Simulation summary

1. RbAg3Te2 (C2/m): r2SCAN mean atomic volume 29.0 Å3/atom; vs observed: volume = 28.47 Å³/atom (diffraction)